When titanium tin platinum sulfide (Ti2SnPtS8) (No. 156) (biaxially strained by -2.4% in the (0001) plane) is calculated with GW (G0W0 from HSE06), the calculated smallest direct gap is 1.541 eV.

When Ba2YNbO6 (Fm-3m) (+0.5% uniaxial strain along [111]) is calculated with GLLB-SC (remark: doubtful), the hole mass (harmonic mean over directions) is 1.775 m_e.

When InAl2Sb3 (Imm2) is calculated with mBJ, the hole mass (harmonic mean over directions) is 0.205 m_e.

When ordered HfCuGe0.5Si0.5As (No. 115) is calculated with r2SCAN meta-GGA, the energy of formation is -0.6 eV per atom.

We ran DFT-LDA on Ni3Ag2In (C2) (at 10 GPa) and found that its density of states within about 0.2 eV of the Fermi level is 0.723 states/eV per atom.

We ran PET-OMAD-S (machine-learned potential) on beryllium copper titanium selenide (BeCu2TiSe4) (No. 121) and found that its bulk modulus is 74 GPa.

When the Sr-Co-Cu-Zn compound SrCoCuZn (No. 160) (at the lattice parameters of SrPdCuZn) is calculated with PBEsol+DMFT, the largest lasting moment of a d shell in the paramagnet is 0.670 μB, the largest instantaneous moment of a d shell is 1.429 μB and the mass enhancement of the quasiparticles is 1.871.

We ran rev-vdW-DF2 on tetragonal bismuth ferrite (uniaxial strain ε = +1.5% along [100]) and found that its net moment is 0.0 μB per atom. Experiment gives BiFeO3 (perovskite) a saturation moment per atom of 0.01 μB (in a saturating field, 5 K, weak ferromagnetism of canted antiferromagnet, epitaxial film, SQUID magnetometry).

We ran PET-OMat-S (machine-learned potential) on the Ir-Ni-Ag-Al compound IrNiAg2Al6 (No. 38) and found that its volume is 15 Å³ per atom.

When Mg7S5SeTe (No. 160) is calculated with HSE06 hybrid DFT, the calculated band gap is 2.2 eV.

When Li2O (Pnma) is calculated with rigid-ion Morse (force field), the volume is 8 Å³ per atom. Experimentally, Li2O (Fm-3m) has a volume of 8.23 Å³/atom (diffraction).

When ordered Zr0.5Ti0.5Ir3 (No. 225) (uniaxial strain ε = -0.8% along [001]) is calculated with TM, the density of states within about 0.2 eV of the Fermi level is 0.712 states/eV per atom, the energy relative to the unstrained cell is 0.981 meV/atom and the uniaxial stress, positive in tension is -2.376 GPa.

When Pb2Hg3SSe4 (R3m) is calculated with HSE06 hybrid DFT (remark: doubtful: the cells may differ in a second way, such as a distortion that only some of them made, so their differences needn't come from the stated change), the calculated smallest direct gap is 1.146 eV.

When the Mo-Os compound MoOs3 (No. 59) (biaxially strained by -0.75% in the (100) plane) is calculated with HSE12s, the density of states within about 0.2 eV of the Fermi level is 0.646 states/eV per atom, the energy relative to the unstrained cell is 3.975 meV/atom and the mean in-plane stress, positive in tension is -6.195 GPa.

We ran GGA-PBEsol on SnGeCSi5 (No. 16) (uniaxial strain ε = +3% along [001]) and found that its density of states within about 0.2 eV of the Fermi level is 0.204 states/eV per atom, its energy relative to the unstrained cell is 5.378 meV/atom and its uniaxial stress, positive in tension is 2.893 GPa.

We ran DFT-LDA on C6H8N2O2 (P21/c) (at 2 GPa) and found that its calculated smallest direct gap is 2.274 eV.

When ordered In0.5Al0.5As0.75Sb0.25 (No. 160) (at the lattice parameters of In2Al2P3Sb) is calculated with GGA-PBEsol, the density of states within about 0.2 eV of the Fermi level is 0.062 states/eV per atom.

When the Mg-Pt-Sn compound Mg3Pt2Sn2 (No. 166) is calculated with GGA-PBEsol (remark: without LO-TO splitting), the top optical phonon is 311 cm⁻¹.

We ran r²SCAN+D3(BJ)-ATM on C2N2O6S2 (C2/c) (at 1.5 GPa) (remark: doubtful) and found that its hole mass (harmonic mean over directions) is 7.363 m_e.

We ran HSEsol on Sc2FeAl4Si2 (I4/mmm) and found that its density of states within about 0.2 eV of the Fermi level is 0.342 states/eV per atom, its shear modulus (Hill average) is 67.12 GPa, its Young's modulus (Hill average) is 167.8 GPa, its elastic constant C11 is 192.0 GPa, its elastic constant C12 is 76.37 GPa and its elastic constant C13 is 61.59 GPa.

When CoPd3Pt3 (R3m) (spins ferromagnetic) is calculated with GGA-PBEsol, the net moment is 0.4 μB per atom.

When the Mn-Fe-Al compound MnFe4Al3 (No. 123) (uniaxial strain ε = -2% along [001]) is calculated with DFT-LDA (remark: doubtful), the volume is 11 Å³ per atom.

When cadmium tin telluride (Cd3SnTe4) (No. 221) ([110], [001] shear strain component = +2.25%) is calculated with DFT-LDA, the density of states within about 0.2 eV of the Fermi level is 0.210 states/eV per atom, the energy relative to the unstrained cell is 0.880 meV/atom and the shear stress is 0.470 GPa.

We ran r2SCAN meta-GGA on Co3PtCu4 (P2/m) (+1.6% biaxial strain in the (001) plane, other dimensions held) and found that its density of states within about 0.2 eV of the Fermi level is 0.593 states/eV per atom, its spin polarisation near the Fermi level is -53.52 %, its largest spin moment on one atom is 1.996 μB, its energy relative to the unstrained cell is 6.439 meV/atom and its mean in-plane stress, positive in tension is 5.510 GPa.

When iron rhodium silicide (Fe2Rh5Si) (No. 55) is calculated with HSE06 hybrid DFT, the volume is 13 Å³ per atom.

We ran GGA-PBEsol on Cu2CdSiS3Se (No. 8) and found that its bulk modulus is 81 GPa.

We ran rev-vdW-DF2 on SnPtS2Te2 (No. 10) (+2.4% biaxial strain in (001), no Poisson relaxation) and found that its density of states within about 0.2 eV of the Fermi level is 0.192 states/eV per atom, its energy relative to the unstrained cell is 7.920 meV/atom and its mean in-plane stress, positive in tension is 2.058 GPa.

When GaSbSeTe2 (C2) is calculated with GGA-PBEsol, the density is 6.099 g/cm³, the mean distance to the nearest neighbour is 2.672 Å, the lattice constant a is 11.21 Å, the lattice constant b is 6.996 Å, the lattice constant c is 7.300 Å and the β of the conventional cell is 90.01 °.

When the Mn-Fe-Pt-Ni compound Mn4FePtNi4 (No. 99) (biaxially strained by +0.8% in the (001) plane) is calculated with GGA-PBEsol, the net moment is 1.9 μB per atom.

When radium iridium platinum oxide (RaIrPtO6) (No. 149) is calculated with GAM, the net moment is 0.3 μB per atom.

When ordered Cd0.6Zn0.4S0.6Te0.4 (No. 119) is calculated with Stillinger-Weber (force field), the volume is 26 Å³ per atom.

We ran PET-OMat-S (machine-learned potential) on chromium iron germanide (Cr3Fe3Ge2) (No. 155) and found that its lowest optical phonon at the zone centre (negative if imaginary) is 114.2 cm⁻¹.